| formula | symmetry | system | measured | method | volume [Å³ per atom] |
|---|---|---|---|---|---|
| LiGaH4 | I-4 | - | - | DFT-r2SCAN | 14 |
| Cs2SiP2 | Ibam, no. 72 | - | volume 32.66 Å³/atom (diffraction) | DFT-PBE | 34 |
| MoAlB4 | Immm, no. 71 | - | - | DFT-r2SCAN | 9 |
| SiPN3 | Cc | - | - | DFT (LDA) | 11 |
| LiVH2 | P4/mmm, no. 123 | - | - | DFT-r2SCAN | 9 |
| ThNiSi | I41md, no. 109 | - | - | DFT-r2SCAN | 19 |
| Cs2SbBrCl4 | Cm, no. 8 | - | - | r2SCAN+rVV10 | 35 |
| KCoH8 | I-4m2, no. 119 | - | - | DFT-r2SCAN | 10 |
| CsMn4P3 | P4/mmm | - | - | DFT-r2SCAN | 22 |
| Fe3NiAs4 | Pmc21, no. 26 | - | - | DFT-r2SCAN | 14 |
| Ni2SeS | P-4m2 | - | - | DFT-r2SCAN | 17 |
| CoFe5O8 | P2/c | - | - | r2SCAN+U | 11 |
| Pb3Ta4O13 | R3m, no. 160 | - | - | r2SCAN+rVV10 | 15 |
| MnThTe3 | Cmcm | - | - | DFT-r2SCAN | 30 |
| LaMnNi3Cu | P63/mmc, no. 194 | - | - | DFT-r2SCAN | 15 |
| Na2PtGe | P63/mmc, no. 194 | - | - | r2SCAN+rVV10 | 20 |
| EuPdH3 | Pm-3m | - | volume 10.98 Å³/atom (diffraction) | DFT-PBE | 11 |
| B2 ScPt | Pm-3m | - | volume 17.45 Å³/atom (diffraction) | DFT-r2SCAN | 18 |
| antifluorite Rb2Te | Fm-3m, no. 225 | - | - | DFT-r2SCAN | 52 |
| Zr2Ir2BiSb | P3m1, no. 156 | - | - | r2SCAN+D4 | 22 |
| AlTa3WTe4 | Ima2, no. 46 | non-spin-polarized | - | r2SCAN+rVV10 | 26 |
| FrCuNpTe3 | Cmcm, no. 63 | - | - | r2SCAN+rVV10 | 35 |
| NaU2O2Br6 | Immm, no. 71 | - | - | r2SCAN+rVV10 | 29 |
| AgAlO2 | I-42d | - | AgAlO2 (P63/mmc): volume 11.09 Å³/atom (diffraction) | DFT-PBE | 13 |
| Al3BO6 | Pnma | - | - | r2SCAN+rVV10 | 8 |
| LiYZrO4 | Pmc21, no. 26 | - | - | DFT-r2SCAN | 13 |
| RbKAuSb | Pmmn, no. 59 | - | - | r2SCAN+rVV10 | 35 |
| LaGd(NH2)6 | R-3, no. 148 | - | - | r2SCAN+rVV10 | 10 |
| KY2CuSe4 | Cmcm | - | - | r2SCAN+rVV10 | 25 |
| Li2MnI4 | Cmmm, no. 65 | - | - | r2SCAN+rVV10 | 30 |
| Cs3Mg2ZnBi3 | Pmmn, no. 59 | - | - | r2SCAN+rVV10 | 36 |
| OsAl2 | P6222, no. 180 | non-spin-polarized | - | DFT-PBE | 14 |